formula & space group & case & functional & B$_{0}$ [GPa] & experiment \\
\hline
CaLi$_{6}$Cl$_{8}$ & Fm$\bar{3}$m & - & MACE-MPA-0 (machine-learned potential) & 30 & - \\
NiSi & P213 & on the lattice of RuSi & PBE & 30 & unstrained NiSi (P213): bulk modulus = 161 GPa (powder, diamond anvil cell XRD at room temperature) \\
rocksalt barium monoselenide & - & - & PBE & 36 & bulk modulus = 36 GPa (rock-salt) \\
Mo$_{2}$ZnMgO$_{8}$ & P2 & - & PET-OMat-S (machine-learned potential) & 126 & - \\
In2PAs & P3m1 & - & RPBE & 49 & - \\
ZnHgCdTe$_{3}$ & P3m1 & - & MACE-MPA-0 (machine-learned potential) & 37 & - \\
V$_{2}$ScN$_{2}$Cl & P$\bar{6}$m2 & - & PET-MAD-S 1.6 (machine-learned potential) & 152 & - \\
magnesium monosulfide & Fm$\bar{3}$m & on the lattice of MgSe & r²SCAN & 41 & MgS (Fm-3m): bulk modulus = 78.9 GPa (powder, high-pressure equation of state) \\
B2NP & P3m1 & - & PET-OMat-S (machine-learned potential) & 210 & - \\
ordered Ta$_{0.5}$Nb$_{0.5}$ & Pm$\bar{3}$m & at 4 GPa & PBE & 200 & - \\
Ni3Sn2Sb2 & Cm & - & MACE-MPA-0 (machine-learned potential) & 96 & - \\
1T-stannic selenide & - & - & PET-MAD-S 1.6+D3(BJ) (machine-learned potential) & 37 & - \\
BiRbO$_{3}$ & Pm$\bar{3}$m & - & LDA & 94 & - \\
ordered Ge$_{0.25}$Si$_{0.75}$O$_{2}$ & P2/m & - & rigid-ion Morse (force field) & 298 & - \\
trigonal tellurium & - & - & LDA & 41 & bulk modulus = 22 GPa (trigonal) \\
Hf$_{3}$Sr$_{2}$BaO$_{9}$ & P4/mmm & - & MACE-MPA-0 (machine-learned potential) & 162 & - \\